BLYP gives B1 silver monochloride a volume of 23.8 Å³ per atom. When AgCl (Fm-3m) is measured, the volume is 21.33 Å³/atom (diffraction). HSE06 hybrid DFT gives a freestanding sheet of Ge2SbBiSe5 (two monolayers stacked with a 180° twist, selenium above antimony) a calculated smallest direct gap of 0.691 eV. GFN1-xTB (tight binding) predicts that tetragonal ordered In0.5Al0.5P (P-4m2, #115) has a volume of 23.8 Å³ per atom. DFT-LDA predicts that hexagonal BaAsP (P6/mmm, #191) (2/2 superlattice) (remark: doubtful: it includes the strain energy of another functional's geometry) has a formation energy of -0.72 eV per atom. PBE+D3(BJ) predicts that a freestanding sheet of ordered In0.5Ga0.5S0.5Se0.5 (parallel bilayer, Se-on-S stacking) has an electron affinity of 4.66 eV. MACE-MPA-0 (machine-learned potential) gives hexagonal Ti4Al2CN (P-6m2, #187) (2/2 superlattice) a volume of 13.5 Å³ per atom. PET-MAD-S 1.6 (machine-learned potential) gives hexagonal Li2Ag3Au3 (P-6m2, #187) (1/1 superlattice) a bulk modulus of 85 GPa. WC gives a freestanding sheet of SnBiSbTe4 (2L, θ = 180°, Te aligned over a deeper Te atom) a calculated band gap of 0.45 eV. DFT (PBEsol) gives rhombohedral ordered Cd0.5Zn0.5Se0.5Te0.5 (R3m, #160) a volume of 28.0 Å³ per atom. PBE+D3(BJ) predicts that a freestanding sheet of PtTe2 (platinum ditelluride) (bilayer, one layer rotated by 180°, Te directly above Te) has a lattice constant a of 3.972 Å, a mean distance to the nearest neighbour of 2.690 Å, a height between the outermost atoms of 9.531 Å and a spacing of the two layers' centres of 6.716 Å. HSE06 hybrid DFT predicts that rhombohedral ordered In0.5GaAl0.5O3 (R3, #146) has a calculated band gap of 4.68 eV. DFT-LDA gives a freestanding sheet of PtSe2 (platinum(IV) selenide) (2L, θ = 180°, Se aligned over a deeper Se atom) (remark: doubtful) an electron affinity of 4.70 eV. BLYP gives rhombohedral CsLuS2 (R-3m, #166) a volume of 29.9 Å³ per atom. DFT (PBEsol) gives trigonal ordered Hg0.5Zn0.5Se0.5Te0.25S0.25 (P3m1, #156) (1/1 superlattice) a volume of 25.9 Å³ per atom. DFT (PBEsol) predicts that Pb4TeSSe2 (P21/m) (2 + 2 superlattice) (remark: doubtful: the gap is so narrow that the bands may be inverted) has a hole mass (harmonic mean over directions) of 0.102 m_e. DFT-LDA gives a freestanding sheet of In2Te3 (indium sesquitelluride) (untwisted bilayer, Te over a subsurface Te site of the other layer) a density of states within about 0.2 eV of the Fermi level of 0.386 states/eV per atom.